{"formula": "(101) Mg2Cd2Te3Se surface", "sg": "C2", "xc": "r2SCAN+rVV10", "surface energy σ [J m-2]": 0.44}
{"formula": "anhydrite (anhydrous calcium sulfate)", "xc": "r2SCAN+rVV10", "cell volume per atom [A^3/atom]": 12.5, "expt.": "volume 12.73 Å³/atom (diffraction)"}
{"formula": "Bi3ScS6", "sg": "R-3", "xc": "strained cells' stresses (r2SCAN)", "longitudinal elastic modulus (AMSET input) [GPa]": 71}
{"formula": "MgGeP2 (magnesium germanium diphosphide)", "sg": "I-42d", "xc": "HSE06+D3", "magnetic moment [μ_B/atom]": 0.00}
{"formula": "Cs5Bi2Sb2", "sg": "C2/m", "xc": "r2SCAN+rVV10", "formation energy from the elements [eV/atom]": -0.58}
{"formula": "Ca3Ag2In9", "sg": "Immm", "xc": "DFT (r2SCAN)", "cell volume per atom [A^3/atom]": 24.9}
{"formula": "A15 Zr3Sn", "xc": "DFT (r2SCAN)", "magnetic moment [μ_B/atom]": 0.25}
{"formula": "AlHf3N2", "sg": "P6_3/mmc", "xc": "DFT (r2SCAN)", "formation energy from the elements [eV/atom]": -1.41}
{"formula": "SrPtGe", "sg": "Pnma", "xc": "DFT (r2SCAN)", "formation energy from the elements [eV/atom]": -0.85}
{"formula": "Zr3GeO", "sg": "Cmcm", "xc": "DFT (r2SCAN)", "frequency of the softest optical mode at the Brillouin-zone center [cm⁻¹]": 109, "highest Γ-point phonon frequency without LO–TO splitting [cm⁻¹]": 438}
{"formula": "HfMn6Ge6", "sg": "P6/mmm", "xc": "r2SCAN, with independent particles", "imaginary refractive index k of the film at 365 nm": 2.49, "film n at 365 nm": 3.09}
{"formula": "Ga4TeSe3", "sg": "P63mc", "case": "(11-20) surface", "xc": "r2SCAN+rVV10", "surface energy σ [J m-2]": 0.74}
{"formula": "YMg12", "sg": "I4/mmm", "xc": "DFT (r2SCAN)", "width of the photon-energy interval showing hyperbolic behaviour [eV]": 0.00, "CIE 1976 a,b chroma": 2, "CIELAB L*": 92, "a*": 0.00, "b* (yellowness/blueness)": -2, "minimum plasma energy over polarizations [eV]": 4.04}
{"formula": "orthorhombic distrontium germanide", "sg": "Pnma", "xc": "derived from AMSET without the carriers' screening of phonons (r2SCAN's bands fitted to HSE06's, with spin-orbit coupling), and from the phonons' Boltzmann equation (r2SCAN)", "peak p-type ZT at 900 K with the lattice thermal conductivity scaled from 300 K": 0.68}
{"formula": "(110) CaIn surface", "sg": "Pm-3m", "xc": "r2SCAN+rVV10", "surface energy σ [J m-2]": 0.81}
{"formula": "MgFe4", "sg": "I4/m", "xc": "DFT (r2SCAN)", "formation energy from the elements [eV/atom]": 0.15}